{"compound": "InSb", "space_group": "#12", "method": "OFR2", "theoretical VBM–CBM gap [eV]": 0.00, "experiment": "InSb (F-43m): band gap 0.17 eV (298 K, direct)"}
{"compound": "In4NP2As", "space_group": "#156", "method": "r2SCAN meta-GGA", "formation energy per atom [eV per atom]": -0.16}
{"compound": "2H-AlCuO2", "system": "+2.4% uniaxial strain along [11-20]", "method": "GGA-PBEsol", "remark": "doubtful", "harmonic mean of the directional hole effective masses [mₑ]": 5.664, "experiment": "unstrained AlCuO2 (delafossite 3R, R-3m): hole mass 0.6 m_e (single crystal, in the basal plane, 300 K, ARPES)"}
{"compound": "GaSrSiH", "space_group": "#156", "system": "+1.2% biaxial strain in the (10-10) plane", "method": "MS2", "theoretical VBM–CBM gap [eV]": 0.73}
{"compound": "Nb4LiAlC2", "space_group": "P-6m2", "method": "PET-OMat-S (machine-learned potential)", "volume [Å³/atom]": 15.4}
{"compound": "C8H24Ga2N2", "space_group": "#14", "method": "rVV10", "K_0 [GPa]": 10}
{"compound": "C32H30O8S2", "space_group": "#2", "system": "at 2 GPa", "method": "HSE06+D3(BJ)", "volume [Å³/atom]": 8.6, "experiment": "C32H30O8S2 (P-1) at ambient pressure: volume 9.78 Å³/atom (100 K, diffraction)"}
{"compound": "TiSi", "space_group": "#65", "system": "+1% uniaxial strain along [001]", "method": "r2SCAN meta-GGA", "D(E) averaged from about 0.2 eV below to about 0.2 eV above E_F [states/eV per atom]": 0.511, "average Fermi velocity [10⁵ m/s]": 4.612, "energy relative to the unstrained structure [meV per atom]": 0.914, "axial stress under uniaxial loading (tensile positive) [GPa]": 1.995}